Computed values

| Crystal | Space group | Theory | Remark | Result | measured |
|---|---|---|---|---|---|
| Ho$_{2}$CrO$_{2}$S$_{4}$ | P2$_{1}$/m | r²SCAN+rVV10 | 4f moments left out; the magnetic order is undecided | maximum local magnetic moment 2.87 μ_B; net magnetization 0.21 T; energy gain of the FM state over the most stable alternative spin configuration 0.0 meV per magnetic atom | - |
| Gd$_{2}$Ru$_{2}$O$_{7}$ | Fd-3m | DFT (r2SCAN) | the magnetic order is undecided | maximum local magnetic moment 6.83 μ_B; net magnetization 0.00 T | - |
| Re(NH$_{3}$)$_{2}$O(OH)$_{2}$·2H$_{2}$O | P-1 | HSE06+D3 | the magnetic order is undecided | maximum local magnetic moment 1.22 μ_B; net magnetization 0.07 T; energy gain of the FM state over the most stable alternative spin configuration 0.0 meV per magnetic atom | - |
| Ni$_{6}$PtO$_{8}$ | Fm-3m | r²SCAN+U | - | maximum local magnetic moment 1.67 μ_B; net magnetization 0.00 T; energy gain of the FM state over the most stable alternative spin configuration -97.4 meV per magnetic atom | - |
| Y$_{2}$Mn$_{2}$O$_{7}$ | Fd-3m | r²SCAN+U | - | maximum local magnetic moment 2.71 μ_B; net magnetization 0.57 T; energy gain of the FM state over the most stable alternative spin configuration 5 meV per magnetic atom | saturation moment per atom = 0.4818 μB (powder, 5 K, magnetization versus field) |
| FeCoRhSbAs$_{4}$ | Cc | r²SCAN+rVV10 | - | maximum local magnetic moment 2.38 μ_B; net magnetization 0.00 T; unsigned degree of spin polarisation at E$_{F}$ 0.00 %; energy gain of the FM state over the most stable alternative spin configuration -60 meV per magnetic atom | - |
| VF$_{3}$ | R-3c | r²SCAN+U+rVV10 | the magnetic order is undecided | maximum local magnetic moment 1.55 μ_B; net magnetization 0.49 T; energy gain of the FM state over the most stable alternative spin configuration 0.2 meV per magnetic atom | - |
| FeV$_{2}$S$_{4}$ | C2/m | DFT (r2SCAN) | - | maximum local magnetic moment 3.34 μ_B; net magnetization 0.00 T; unsigned degree of spin polarisation at E$_{F}$ 100 %; energy gain of the FM state over the most stable alternative spin configuration -53 meV per magnetic atom | - |
| ordered NiHf$_{0.5}$Zr$_{0.5}$S$_{3}$ | P3m1 | r²SCAN+rVV10 | - | maximum local magnetic moment 1.06 μ_B; net magnetization 0.03 T; unsigned degree of spin polarisation at E$_{F}$ 7 % | - |
| Cu$_{5}$MnO$_{4}$ | P2$_{1}$/c | r²SCAN+U | - | maximum local magnetic moment 3.40 μ_B; net magnetization 0.00 T; energy gain of the FM state over the most stable alternative spin configuration -26 meV per magnetic atom | - |
| NaBa$_{3}$Sr$_{6}$Gd$_{3}$PtTe$_{12}$ | P1 | DFT (r2SCAN) | the magnetic order is undecided | maximum local magnetic moment 7.15 μ_B; net magnetization 0.28 T; energy gain of the FM state over the most stable alternative spin configuration 0.0 meV per magnetic atom | - |
| CoIr$_{2}$O$_{4}$ | Fd-3m | r²SCAN+U | - | maximum local magnetic moment 2.50 μ_B; net magnetization 0.00 T; energy gain of the FM state over the most stable alternative spin configuration -6 meV per magnetic atom | - |
| Ca$_{2}$Zr$_{4}$MnZnAs$_{7}$ | R3m | DFT (r2SCAN) | - | maximum local magnetic moment 3.89 μ_B; net magnetization 0.00 T; unsigned degree of spin polarisation at E$_{F}$ 0.00 %; energy gain of the FM state over the most stable alternative spin configuration -166 meV per magnetic atom | - |
| TaMoO$_{4}$ | P-42$_{1}$m | r²SCAN+U | - | maximum local magnetic moment 1.72 μ_B; net magnetization 0.00 T; energy gain of the FM state over the most stable alternative spin configuration -8.1 meV per magnetic atom | - |
| NbMn$_{6}$AlC$_{2}$ | Fm-3m | DFT (r2SCAN) | - | maximum local magnetic moment 2.66 μ_B; net magnetization 1.40 T; unsigned degree of spin polarisation at E$_{F}$ 4 % | - |
| MnCo4Al3 | Im-3m | DFT (r2SCAN) | - | maximum local magnetic moment 3.08 μ_B; net magnetization 0.55 T; unsigned degree of spin polarisation at E$_{F}$ 30 %; energy gain of the FM state over the most stable alternative spin configuration 21 meV per magnetic atom | - |